Within PET-MAD-S 1.6 (machine-learned potential), the (100) surface of Rb2PtS2 (Immm) (7.4 Å film) is found to have a surface energy of 0.98 J/m².
Al3 As3 Ga3 P1 Sb2 (P31m, No. 157) was studied in WC, where its formation energy equals -0.30 eV per atom.
Hg2 Pb1 S5 Sn2 (I4/mmm, No. 139) was studied in GGA-PBE, where its calculated band gap equals 0.00 eV.
F3 H1 Mg1 Zn1 (Cmcm, No. 63) was studied in GGA-PBEsol, where its formation energy equals -2.16 eV per atom.
Within r2SCAN+D3(BJ)-ATM, the Ga2 P1 Sb1(11-20) surface (R3m, No. 160) (film thickness 4.1 Å) is found to have an electron affinity of 3.65 eV.
Within GGA-PBE, a (111) film of Fe (about 8 Å thick, with Co for the outermost Fe) is found to have a density of states within about 0.2 eV of the Fermi level of 1.653 states/eV per atom, a spin polarisation near the Fermi level of -17.94 % and a largest spin moment on one atom of 1.651 μB.
Within r2SCAN meta-GGA, a neutral O vacancy (VO) (site 1 of 2) in La1 O8 P2 Y1 (I-4m2, No. 119) (36-atom supercell) is found to have a mean outward shift of the defect site's first shell of neighbours of -0.103 Å and a largest shift of a host atom of 0.146 Å.
Co2 Fe1 Ni3 (P4mm, No. 99) was studied in MACE-MPA-0 (machine-learned potential), where its shear modulus (Hill average) equals 91.75 GPa, its Young's modulus (Hill average) equals 238.0 GPa, its elastic constant C11 equals 347.5 GPa, its elastic constant C12 equals 83.22 GPa, its elastic constant C13 equals 155.0 GPa and its elastic constant C33 equals 275.9 GPa.
Al2 Ga2 O8 Si1 (Cm, No. 8) was studied in DFT-LDA, where its calculated widest gap near the Fermi level equals 3.395 eV and its calculated gap between filled and empty levels equals 3.395 eV.
Within SevenNet-l3i5 (machine-learned potential), Mo1 N1 Ti1 (Imma, No. 74) is found to have a shear modulus (Hill average) of 88.66 GPa, a Young's modulus (Hill average) of 235.5 GPa, a Poisson's ratio (Hill average) of 0.328, a longitudinal speed of sound in a polycrystal of 6.941 km/s, a transverse speed of sound in a polycrystal of 3.511 km/s and an elastic Debye temperature of 509.8 K.
the Br1 H1 O1 Pb1(100) surface (Pnma, No. 62) (film thickness 10.9 Å) was studied in r2SCAN meta-GGA, where its ionization potential equals 6.82 eV.
Within GGA-PBEsol, rock-salt silver chloride (Fm-3m, No. 225) is found to have a formation energy of -0.42 eV per atom. In experiments on it, the formation enthalpy is -127 kJ/mol (298.15 K).
A neutral O vacancy (VO) in rutile chromium dioxide (24-atom supercell) was studied in vdW-DF2, where its density of states within about 0.4 eV of the Fermi level equals 0.331 states/eV per atom, its spin polarisation near the Fermi level equals 99.08 %, its net spin moment of the cell equals 18 μB and its largest spin moment on one atom equals 2.340 μB.
Within PET-MAD-S 1.6+D3(BJ) (machine-learned potential), the Ge1 O4 Si1(010) surface (Cmmm, No. 65) (film thickness 6.1 Å) is found to have a surface energy of 1.22 J/m².
Within r2SCAN+rVV10, Bi2 Ge1 Se4 (R3m, No. 160) is found to have a lattice constant a of 4.072 Å and a lattice constant c of 39.94 Å.
the Ga3 Ge2(10-11) surface (R-3m, No. 166) (film thickness 10.5 Å) was studied in rev-vdW-DF2, where its calculated band gap equals 0.00 eV.
The (100) surface of rutile GeO2 (P42/mnm) (6.7 Å film) was studied in PBE+D3(BJ) (remark: doubtful: it includes the strain energy of another functional's geometry), where its surface energy equals 1.13 J/m².
A neutral Zn vacancy (VZn) (site 2 of 2) in Cd3 S5 Zn2 (Cm, No. 8) (30-atom supercell, elemental reference states) was studied in GGA-PBE, where its formation energy equals 4.16 eV.
Substitutional K on the Ba site (KBa) in Ba2 Si6 Sr1 (P-1, No. 2) (1 in every 8 substituted) was studied in GGA-PBEsol, where its lattice constant a equals 4.008 Å, its lattice constant b equals 5.182 Å, its lattice constant c equals 10.56 Å, its mean distance from the doped site to its 18 nearest neighbours equals 3.653 Å and its change in volume per atom equals 0.128 %.
Within GGA-PBEsol, InGa3P4 (Cm) is found to have a formation energy of -0.34 eV per atom.
A two-dimensional structure of Pt1 Se3 Te1 Ti1 (Cm, No. 8) (4 layers thick) was studied in PBE+D3(BJ), where its cleavage energy equals 0.54 J/m².
Within GGA-PBEsol, Al3 As2 In1 P2 (C2, No. 5) is found to have a highest zone-centre vibration of the computed cell of 428.8 cm⁻¹ and an energy of mixing from InAl3P4 and InAl3As4 in the I-42m structure of 2.728 meV/atom.
Within AM05, Mg2SeS (P4/mmm) is found to have a highest zone-centre vibration of the computed cell of 258.3 cm⁻¹ and an energy of mixing from MgS and MgSe in the Fm-3m structure of 21.45 meV/atom.
Within HSE06@PBE, the monoclinic aluminum niobate(001) surface (film thickness 6.2 Å) is found to have a calculated smallest direct gap of 5.789 eV.
Ag1 Au1 (P-6m2, No. 187) was studied in GGA-PBE, where its density of states within about 0.2 eV of the Fermi level equals 0.292 states/eV per atom and its mean Fermi velocity equals 12.81 10⁵ m/s.
Within SevenNet-l3i5 (machine-learned potential), FeAl (Pm-3m) is found to have a volume of 11.8 Å³ per atom. Measurements on FeAl (Pm-3m) find a volume of 12.32 Å³/atom (diffraction).
Within GGA-PBEsol, neutral Ta on the Mg site (TaMg) in Mg1 Nb1 O6 Ta1 (P-42<sub>1</sub>m, No. 113) (36-atom supercell) is found to have a mean outward shift of the defect site's first shell of neighbours of -0.095 Å and a largest shift of a host atom of 0.188 Å.
Substitutional As on the S site (AsS) (site 4 of 4) in S2 Se1 Sn2 Te1 (P1, No. 1) (1 in every 8 substituted) was studied in rVV10, where its substitution energy equals 0.95 eV.
Within GGA-PBEsol, the Ge1 Si5 W3(100) surface (Fmm2, No. 42) (film thickness 9.1 Å) is found to have a density of states within about 0.2 eV of the Fermi level of 0.544 states/eV per atom.
Substitutional Zr on the Sc site (ZrSc) in scandium monosulfide (ScS) (Immm, No. 71) (biaxial ε<sub>∥</sub> = -0.75% on (110), 25% Zr) was studied in GGA-PBEsol, where its lattice constant a equals 3.616 Å, its lattice constant b equals 3.675 Å, its lattice constant c equals 5.114 Å, its mean distance from the doped site to its 6 nearest neighbours equals 2.581 Å and its change in volume per atom equals 0.235 %.
Within DFT-LDA, Ba1 O6 Sn1 Sr1 Zr1 (I-4, No. 82) (remark: doubtful: it includes the strain energy of another functional's geometry) is found to have an energy of mixing from Sr2ZrSnO6 and Ba2ZrSnO6 in the I4/m structure of 10.51 meV/atom.
Substitutional N on the C site (NC) (next to 6 Nb) in C4 Nb3 Zr1 (R-3m, No. 166) (1 in every 16 substituted) was studied in GGA-PBE (remark: doubtful: it includes the strain energy of another functional's geometry), where its substitution energy equals -1.05 eV.